First-principles data

Within HSE12, silver monofluoride (10-10) in P63/mmc (13.2 Å film) (remark: doubtful: it includes the strain energy of another functional's geometry) is found to have a surface formation energy of 0.31 J/m².
Within GGA-PBEsol, TaTi2Si6 in C222 is found to have a heat of formation of -0.65 eV per atom.
Within HSE, a Ge-on-In substitution (Ge_In) in wolframite indium orthoniobate (1 in 4) is found to have a computed largest spacing between adjacent energy levels near the Fermi level of 3.816 eV and a computed gap between the highest occupied and lowest unoccupied levels of 0.000 eV.
A neutral B-site vacancy (V_B) in Ca4LiB3N6 in Im-3m (28-atom cell) was studied in r²SCAN, where its cell spin magnetic moment equals 1 μ_B and its highest spin moment of any atom equals 0.322 μ_B.
Sr2P in Fd-3m was studied in GGA-PBEsol, where its DOS within ~0.4 eV of E_F equals 0.493 states/eV per atom.
Within r²SCAN, SnInAu (110) in F-43m (11.7 Å film) is found to have a surface formation energy of 0.56 J/m².
Within optB88-vdW, neutral Zn on the La site (Zn_La) in Zn4AgLa2Ge3 in P-4m2 (30-atom cell) is found to have a DOS within ~0.4 eV of E_F of 0.299 states/eV per atom.
Within HSE, Al2InAg3Se6 in I-4 is found to have a computed largest spacing between adjacent energy levels near the Fermi level of 1.779 eV and a computed gap between the highest occupied and lowest unoccupied levels of 1.779 eV.
Cr2Ti3Hf2N7 in R3m was studied in MACE-MPA-0 (machine-learned potential), where its bulk modulus K equals 238 GPa.
Al substituting for Pt in Bi2Pt2O7 in Fd-3m (1 in 8) was studied in HSE (remark: doubtful: it includes the strain energy of another functional's geometry), where its energy of substitution equals -5.25 eV.
Within GGA-PBEsol, Sc5SbTe4 in I4/m is found to have a DOS within ~0.2 eV of E_F of 0.644 states/eV per atom, a G_H of 32.93 GPa, an E_VRH of 85.48 GPa, an elastic stiffness constant C11 of 148.4 GPa, an elastic stiffness constant C12 of 40.52 GPa and an elastic stiffness constant C13 of 21.23 GPa.
Within r²SCAN, a Sr-on-Ba substitution (Sr_Ba) in AlAu6MgBa2 in R-3m (1 in 6) (remark: doubtful: it includes the strain energy of another functional's geometry) is found to have an energy of substitution of 0.30 eV.
Within OFR2, ordered Zr0.5Ti0.5O2 (100) in P-421m (7.1 Å film) is found to have a computed bandgap energy of 2.76 eV. Experiment gives bulk Zr0.5Ti0.5O2 (alloy, Pbcn) a band gap of 3.65 eV (diffuse reflectance at room temperature).
Within GGA-PBEsol, a Ti-on-Mn substitution (Ti_Mn) in L12 Pt3Mn (1 in 8) (remark: doubtful) is found to have a DOS within ~0.4 eV of E_F of 0.748 states/eV per atom.
The (100) surface of SrRhNiGa2 in I-4m2 (6.2 Å film) was studied in vdW-DF3-opt2, where its computed bandgap energy equals 0.00 eV.
Al4ScY5 in P4/mmm was studied in GGA-PBEsol, where its computed bandgap energy equals 0.00 eV.